Formula; Symmetry; Case; measured; Theory; Remark; Result
Ti₂GaSb₃; P4̄m2, tetragonal; lattice fixed to that of Zr₂GaSb₃; -; PBEsol; without LO-TO splitting; highest zone-center phonon 204 cm-1
Nb₂VMoC₄; R3m, rhombohedral; -; -; r²SCAN; -; formation energy -0.45 eV/atom
Hf3ZrO8; P1; -; -; r²SCAN; -; static dielectric constant 18.2
Zr₃Nb₃Ir₂; R32, rhombohedral; -; -; PBEsol; -; volume 17.8 Å³/atom
Rb₂Li₂TeSe; Imma, orthorhombic; ε = +2% along [001], all other strain components zero; -; PBEsol; -; static dielectric constant 9.2
AuCoO₂; R3̄m, rhombohedral; -; -; PET-OMAD-S (machine-learned potential); -; "shear modulus (Hill average) 72.53 GPa; Young's modulus (Hill average) 194.3 GPa; elastic constant C11 314.1 GPa; elastic constant C12 129.7 GPa; elastic constant C13 137.7 GPa; elastic constant C33 393.2 GPa"
Ta₂W₃C₂N₃; P3m1, trigonal; -; -; HSE06; -; volume 10.4 Å³/atom
Zr₃PdZn₂; P4mm, tetragonal; -; -; MACE-MPA-0 (machine-learned potential); -; "elastic constant C44 58.08 GPa; Poisson's ratio (Hill average) 0.365; longitudinal speed of sound in a polycrystal 4.385 km/s; transverse speed of sound in a polycrystal 2.022 km/s; elastic Debye temperature 255.0 K"
ZrS; P4/nmm, tetragonal; +1% equibiaxial strain in (001); unstrained ZrS (P4/nmm): volume 19.88 Å³/atom (diffraction); PET-MAD-S 1.6 (machine-learned potential); -; volume 18.8 Å³/atom
CaZr₂Ni₂; I4/mmm, tetragonal; -; -; PBEsol+DMFT; -; "largest lasting moment of a d shell in the paramagnet 0.032 μB; largest instantaneous moment of a d shell 1.040 μB; mass enhancement of the quasiparticles 1.085"
VPt5; Cmmm; -; -; PET-OMat-S (machine-learned potential); -; bulk modulus 234 GPa
Cs₂AgRhCl₆; P3̄m1, trigonal; -; -; PBEsol; -; electron effective mass 1.50 m_e
GeSi₃; Pmmn, orthorhombic; -1.5% equibiaxial strain in (001); -; MN12-SX; -; computed smallest direct gap 1.285 eV
MgHfCu₄; F4̄3m, cubic; -; -; HSE06; -; lowest optical phonon at the zone centre (negative if imaginary) 101.3 cm⁻¹
kesterite Cu₂ZnGeS₄; -; -; -; vdW-DF-cx; doubtful: it includes the strain energy of another functional's geometry; formation energy -0.54 eV/atom
Mg₃CdTe₂S₂; Cmm2, orthorhombic; -; -; LDA; -; electron effective mass 0.20 m_e